Computed values

PBE+U+D3(BJ) gives CuH₂O₂Rb [C2] (remark: doubtful) a hole mass (harmonic mean over directions) of 3.140 m_e.
r²SCAN+rVV10 gives Ge₂Si [I4/mmm] a volume of 18.5 Å³/atom.
Experiment gives FeBO3 (R-3c) a volume of 8.95 Å³/atom (diffraction). PBEsol predicts that calcite-type FeBO3 [R-3c] (no spin) has a volume of 7.8 Å³/atom.
PBE predicts that LiPb [Pmmn] has a density of states within about 0.4 eV of the Fermi level of 0.371 states/eV per atom.
PBE gives Ta2NbAl9 [Fmmm] (+0.8% uniaxial strain along [001]) a volume of 16.1 Å³/atom.
revPBE+D3(BJ) predicts that O₆PbSnSr₂ [P4/mmm] (remark: doubtful) has a density of states within about 0.2 eV of the Fermi level of 0.041 states/eV per atom.
When GeTe (R3m) is measured, the formation enthalpy is -49.6 kJ/mol (at 298 K). r²SCAN predicts that beta-GeTe (remark: doubtful: it includes the strain energy of another functional's geometry) has a formation energy of 0.00 eV/atom.
Measurements on unstrained AuCu3 (L1_2, Pm-3m) find a C12 of 135 GPa (single crystal, 298 K). Measurements on unstrained AuCu3 (Pm-3m) find a C11 of 190.7 GPa (single crystal). Measurements on unstrained AuCu3 (fcc, Fm-3m) find a Young's modulus of 114.74 GPa (polycrystal). Measurements on unstrained AuCu3 (fcc, Pm-3m) find a C44 of 66.3 GPa (single crystal, ordered). EAM (force field) gives L12 AuCu₃ (on the lattice of PdCu3) a shear modulus (Hill average) of 32.61 GPa, a Young's modulus (Hill average) of 88.61 GPa, an elastic constant C11 of 121.8 GPa, an elastic constant C12 of 95.53 GPa, an elastic constant C44 of 58.97 GPa and a Poisson's ratio (Hill average) of 0.358.
PBE predicts that Ti2CO6 [C222] has a formation energy of -2.34 eV/atom.
WC predicts that Ruddlesden-Popper Sr2ZrO4 [I4/mmm] (-2.4% uniaxial strain along [001], other dimensions held) (remark: doubtful) has a mean electron effective mass of 0.50 m_e.
r²SCAN+D3(BJ)-ATM gives a freestanding sheet of AlN a lowest optical phonon at the zone centre (negative if imaginary) of 440.0 cm⁻¹.
revPBE+D3(BJ) predicts that Mg₆O₇Zn [R-3m] has a calculated smallest direct gap of 3.328 eV.
PBEsol predicts that Al₂GaInSb₄ [Pmm2] (at 2 GPa) has a mean electron effective mass of 0.13 m_e.
Experimentally, AlCr2 (I4/mmm) has a formation enthalpy of -32.7 kJ/mol (C11). PBEsol predicts that C11b AlCr₂ [I4/mmm] has a formation energy of -0.12 eV/atom.
In the lab, NiSi2 (Fm-3m) shows a volume of 13.17 Å³/atom (diffraction). PET-OMat-S (machine-learned potential) predicts that NiSi₂ [Fm-3m] has a volume of 13.3 Å³/atom.
PBEsol predicts that BiP3Se2Te4 [Imm2] has a volume of 24.3 Å³/atom.